DFT results

Compound	Symmetry	System	Method	Remark	Result	experiment
Mg15V11InPb2	Cm	-	PBE	-	volume 19.3 Å³ per atom	-
Co$_{2}$PtNiSi$_{4}$	Pm	-	PET-OMat-S (machine-learned potential)	-	frequency of the lowest Γ-point optical mode (negative values denote imaginary frequencies) 114.8 cm^-1	-
SnSe$_{2}$	I$\bar{4}$2d	-	GW (G0W0 from PBE)	-	calculated energy band gap 1.87 eV	SnSe2 (P-3m1): band gap 1.0 eV (n-type)
B3 AlP	-	-	PET-OMAD-S (machine-learned potential)	-	volume 20.5 Å³ per atom	-
Ta$_{2}$Nb$_{2}$C$_{3}$	I4/mmm	-	PET-OMat-S (machine-learned potential)	-	C$_{44}$ 121.7 GPa; VRH Poisson's ratio 0.270; polycrystalline longitudinal elastic wave velocity v$_{l}$ 6.478 km s⁻¹; transverse elastic wave velocity in the polycrystal 3.636 km s⁻¹; Θ$_{D}$ (elastic) 516.7 K	-
cubic perovskite AgTaO$_{3}$	-	at the lattice parameters of KTaO$_{3}$	PBEsol	-	frequency of the lowest Γ-point optical mode (negative values denote imaginary frequencies) -57.09 cm^-1; mean high-frequency relative permittivity 6.806; zero-frequency electronic refractive index (directional average) 2.609; extraordinary minus ordinary refractive index 0.000	-
Sc$_{2}$InGaO$_{6}$	P$\bar{3}$m1	-	PBE	-	volume 12.6 Å³ per atom	-
Si-XII	-	-	MACE-MPA-0 (machine-learned potential)	doubtful: this method may have relaxed the cell to another structure than the given one	transverse elastic wave velocity in the polycrystal 4.439 km s⁻¹; Θ$_{D}$ (elastic) 552.6 K	Si (cubic, Fd-3m): transverse speed of sound 5.344 km/s (0 K); Si (phase not stated): Debye temperature 645 K (listed as high-temperature value)
Ni3Cu3Sn2	R-3m	-	PBE	-	enthalpy of formation -0.06 eV/atom	-
MgAg	R$\bar{3}$m	biaxially strained by -1.5% in the (0001) plane	r2SCAN+D4	-	volume 17.9 Å³ per atom	unstrained MgAg (Pm-3m): volume 17.64 Å³/atom (diffraction)
Fe3Sn	Pm-3m	-	PBE	-	bulk modulus K 124 GPa	-
Mn6IrFeN2	Fm-3m	-2.4% biaxial strain in the (001) plane	PBE	-	volume 10.1 Å³ per atom	-
ordered InP$_{0.2}$As$_{0.8}$	R3m	-	r²SCAN	-	volume 27.9 Å³ per atom	-
Nd2MnO4	Fmmm	-	HSE06	-	net spin moment 0.08 μ_B/atom	-
PtPdNi2Si4	Pm	-2.4% biaxial strain in the (010) plane	RPBE	-	volume 13.9 Å³ per atom	-
Ag$_{2}$Cu$_{2}$Al$_{3}$	I4mm	-	SevenNet-l3i5 (machine-learned potential)	doubtful: it relaxed to a cell whose proportions differ from the given one's by over 8%	frequency of the lowest Γ-point optical mode (negative values denote imaginary frequencies) 59.59 cm^-1	-
PdNi6Al	P4/mmm	-	PBE	doubtful: it includes the strain energy of another functional's geometry	enthalpy of formation -0.18 eV/atom	-
Ge$_{11}$Si	P3m1	-	SevenNet-0 (machine-learned potential)	-	bulk modulus K 50 GPa	-
Ag$_{2}$TaNbO$_{6}$	R3	-	optB86b-vdW	-	m$_{e}$* 0.61 m₀	-
Sb$_{2}$CoFeO$_{6}$	R3	-	PBEsol	doubtful: the gap is so narrow that the bands may be inverted	hole conductivity effective mass (directional harmonic mean) 1.347 m₀	-
InAlNSb	R3m	-	SCAN	-	D(E) averaged from about 0.2 eV below to about 0.2 eV above E$_{F}$ 0.207 states/eV per atom	-
MgGe$_{2}$PbO$_{5}$	P3m1	at 0.5 GPa	rVV10	-	volume 14.9 Å³ per atom	-
NiAl	Amm2	started as Pm	EAM (force field)	-	ΔE relative to Amm2 0.00 meV/atom	-
CdZrO$_{2}$Br$_{2}$	P4mm	-	r2SCAN+rVV10	-	m$_{e}$* 0.42 m₀	-
LiAu$_{2}$PbSn$_{2}$	R3m	-	MACE-MPA-0 (machine-learned potential)	-	C$_{44}$ 12.77 GPa	-
Ba$_{2}$TaSnO$_{6}$	P4/mmm	-	PBEsol	-	theoretical density 7.671 g/cm³; average nearest-neighbor distance ⟨d$_{NN}$⟩ 2.209 Å; a-axis lattice constant 4.149 Å; length of lattice vector c 8.430 Å; ⟨d⟩ from the Ta site to its 6 NNs 2.035 Å	-
InGa$_{3}$Se$_{2}$S$_{2}$	P3m1	biaxially strained by +2.4% in the (10$\bar{1}$0) plane	HSE06@PBE	-	calculated energy band gap 1.45 eV	-
Zr$_{2}$CN	P4/mmm	-	PBE	-	D(E) averaged from about 0.4 eV below to about 0.4 eV above E$_{F}$ 0.256 states/eV per atom	-
BN	-	isolated sheet, ε$_{biax}$ = +1% in plane	LDA	-	strain-induced change in total energy 5.972 meV/atom; average in-plane stress σ$_{2D}$ (+ tensile, − compressive) 3.481 N/m	-
ordered Ge$_{0.25}$Si$_{0.75}$	P3m1	-	LDA	-	frequency of the lowest Γ-point optical mode (negative values denote imaginary frequencies) 82.22 cm^-1	-
KLaZr$_{2}$O$_{6}$	P4/mmm	-	PBE	-	C$_{44}$ 68.08 GPa; VRH Poisson's ratio 0.273; polycrystalline longitudinal elastic wave velocity v$_{l}$ 7.088 km s⁻¹; transverse elastic wave velocity in the polycrystal 3.959 km s⁻¹; Θ$_{D}$ (elastic) 540.0 K	-
HgCdSeTe	Pmm2	-	PBEsol	-	volume 31.5 Å³ per atom	-